{"compound": "triclinic FeGeO6H6", "space_group": "P1, No. 1", "method": "DFT-LDA", "volume [Å³ per atom]": 7.0}
{"compound": "orthorhombic Bi2I4O13", "space_group": "P212121, No. 19", "method": "r²SCAN", "volume [Å³ per atom]": 15.9, "lab value": "volume = 15.62 Å³/atom (163 K, diffraction)"}
{"compound": "triclinic CuCsS6", "space_group": "P-1, No. 2", "method": "HSE06+D3", "volume [Å³ per atom]": 24.0, "lab value": "volume = 25.24 Å³/atom (diffraction)"}
{"compound": "orthorhombic W2BiErO9", "space_group": "Pnma, No. 62", "method": "SCAN", "volume [Å³ per atom]": 13.5, "lab value": "volume = 13.79 Å³/atom (293 K, diffraction)"}